vdW-DF-cx gives a sheet of orthorhombic GeS (Pnma) (1 layer) a conduction band minimum below the vacuum level of 3.33 eV. As measured, GeS (Pnma) has an electron affinity of 4.11 eV (photoemission ionisation energy minus band gap).